First-principles data

## Zr2Ni2Au (space group P4/mbm), (100) surface, 10.4 Å film
PET-OMat-S (machine-learned potential) results
surface energy γ: 1.76 J/m^2

## Ga3La2PdZn4 (space group P-4m2), Pd_Zn⁰ center (site 3 of 3), 30-atom cell
r2SCAN results
average outward displacement of the defect's nearest neighbors: 0.105 angstrom
largest host-atom relaxation distance: 0.281 angstrom

## tungsten diboride (space group R-3m)
HSE06 results
calculated E_g: 0.00 eV
experimental value: WB2 (P63/mmc): band gap = 0 eV (metallic, no gap)

## Ba5SnS6 (space group C2/m), (010) surface, 6.6 Å film
HSE06 results
CBM depth below vacuum: 1.63 eV

## Hf2N5TiZr2(110) (space group I4mm), 4.5 Å film
vdW-DF-cx results
work function φ: 2.23 eV

## Co3Cu2(10-11) (space group R-3m), 4.3 Å film
optB88-vdW results
total magnetic moment per atom: 1.03 Bohr magnetons per atom

## Al7Au (space group Fm-3m), Zn_Al center (next to 12 Al), 1 in 56
r2SCAN results
ΔE_sub: 0.27 eV

## strontium lanthanum gallate(100) (space group I4mm), 3.8 Å film
HSE12 results
ionization potential (IP): 5.73 eV

## FeSb3Se4Y8 (space group R-3m)
PBEsol results
cell volume per atom: 25.2 Å^3/atom

## PS4Sc5(010) (space group Immm), 10.3 Å film
HISS results
calculated E_g: 0.00 eV

## CdCu6La4Sn8Zn (space group I-42m)
PBEsol results
formation energy per atom: -0.49 eV per atom

## BiSb2Te4 (space group R-3m), sheet, 2 layers
r2SCAN+D3(BJ) results
mean nearest-neighbour distance: 3.063 angstrom
thickness d from the bottommost to the topmost atom: 23.79 angstrom
avg. interlayer spacing: 13.20 angstrom

## TaIrGe (space group F-43m), (110) surface, 12.6 Å film
PBEsol results
work function φ: 4.56 eV

## La3ScSe8Y3 (space group R-3m), Y_La⁰ center, 30-atom cell, from the pure elements
AM05 results
remark: doubtful: it includes the strain energy of another functional's geometry
energy of formation: 0.44 eV

## HfS3Se3Sn2, Pb_Sn center (next to 4 S and 2 Se) in a sheet, 16.7% Pb
PBEsol results
CBM depth below vacuum: 5.79 eV

## Al2O5Si (space group Cmcm)
optB86b-vdW results
reciprocal of the direction-averaged inverse hole effective mass: 2.147 m_0

## N2YZr (space group P4/mmm)
PET-OMat-S (machine-learned potential) results
K_0: 191 GPa

## NbS4W (space group R3m), Nb_W⁰ center (site 1 of 2), 36-atom cell
r2SCAN results
near-Fermi-level density of states (DOS, window half-width ≈ 0.4 eV): 0.443 states/eV per atom

## Ca4GeTe5 (space group I4)
PBEsol results
remark: doubtful
electron band mass: 0.39 m_0

## MoNbO4 (space group I-4m2)
PET-OMAD-S (machine-learned potential) results
remark: without LO-TO splitting
top zone-centre optical mode: 576 cm-1

## TiNb3CN3 (space group R3m)
optB88-vdW results
near-Fermi-level density of states (DOS, window half-width ≈ 0.2 eV): 0.393 states/eV per atom

## Mn4Ti3V (space group P4/mmm), neutral vanadium-on-Ti antisite defect (site 1 of 2), 32-atom cell
HSE06 results
remark: doubtful: the average over energy may be far from the value at the Fermi level itself, and can even change the other way
near-Fermi-level density of states (DOS, window half-width ≈ 0.4 eV): 0.764 states/eV per atom

## BaRh2Sb(10-10) (space group R-3m), 7.8 Å film
PBEsol results
work function φ: 3.20 eV

## Al5Co2IrNiPt (space group Cm)
r2SCAN results
remark: doubtful
cell volume per atom: 12.7 Å^3/atom